Computed values

Compound; Space group; System; Theory; Remark; Result; measured
In3AlP3Sb; Pmm2, orthorhombic; -; vdW-DF2; -; volume 29.2 Å³ per atom; -
Pt7Al; Fm-3m, cubic; at the lattice parameters of Ir7Al; r²SCAN; -; "λ_e-ph 0.390; electron MFP at 300 K 6.426 nm"; -
Hf2CoPdGe2; P3m1; -; HSE; -; volume 16.3 Å³ per atom; -
HfTiN; P4/nmm, tetragonal; -; PET-MAD-S 1.6 (machine-learned potential); -; heat of formation -1.32 eV atom⁻¹; -
tin(IV) hydride; C2/c, monoclinic; -; optPBE-vdW; without LO-TO splitting; maximum zone-center phonon frequency (no LO-TO splitting) 1878 cm-1; -
AgCu; P63/mmc; -; DFT-LDA; -; "density of states within about 0.2 eV of the Fermi energy 0.261 states/eV per atom; average electron speed at the Fermi level 8.185 10⁵ m/s"; -
CuTl3Sb2Te2; P-4m2; -; PET-OMAD-S (machine-learned potential); without LO-TO splitting; maximum zone-center phonon frequency (no LO-TO splitting) 168 cm-1; -
La5YAu4Zn2; I4mm, tetragonal; -; r²SCAN; -; volume 26.1 Å³ per atom; -
Ge3O4; P2_1/c, monoclinic; -; vdW-DF3-opt1; -; volume 12.9 Å³ per atom; -
NaLi2Se2S7; Imm2; -; GGA-PBEsol; -; volume 20.3 Å³ per atom; -
WVCSi; Pmm2, orthorhombic; -; GGA-PBEsol; -; "Hill-averaged Poisson ratio 0.314; longitudinal wave velocity of the polycrystalline aggregate 6.339 km s⁻¹; S-wave velocity of the polycrystalline material 3.299 km s⁻¹; Debye temperature Θ_D from the average sound velocity 476.3 K"; -
ε-indium(II) selenide; P-6m2, hexagonal; at 6 GPa; PET-OMAD-S+D3(BJ) (machine-learned potential); -; "orientation-averaged phonon thermal conductivity at 300 K 5.335 W m-1 K-1; lattice thermal conductivity κ_⊥ (normal to c) at 300 K 6.095 W m-1 K-1; c-axis κ_lat at 300 K 3.817 W m-1 K-1; direction-averaged lattice contribution to the thermal conductivity at 300 K with every element isotopically pure 5.413 W m-1 K-1"; "InSe (R3m) at ambient pressure: thermal conductivity 8.5 W/(m K) (in the basal plane, 295 K, beam-offset time-domain thermoreflectance); InSe (γ, R3m) at ambient pressure: thermal conductivity 0.76 W/(m K) (along c)"
W4Mo3; R3m, rhombohedral; -; r²SCAN; -; "phonon-limited in-plane resistivity ρ_ab at 300 K 6.102 μΩ-cm; e-ph resistivity at 300 K (I ∥ c) 6.067 μΩ-cm; λ_e-ph 0.318; electron MFP at 300 K 14.96 nm"; -
oxygen difluoride; I4_1/amd, tetragonal; at 0.5 GPa; HSE06+D3; -; volume 16.0 Å³ per atom; -
CsRbCaBr4; I4mm, tetragonal; -; HLE17; -; direction-averaged hole mass m_h (harmonic mean) 3.228 m_0; -
Ge3Si5; R3m; -0.8% uniaxial strain along [0001]; optPBE-vdW; -; "E(ε) − E(0) 0.734 meV atom⁻¹; uniaxial normal stress (compression negative) -1.285 GPa"; -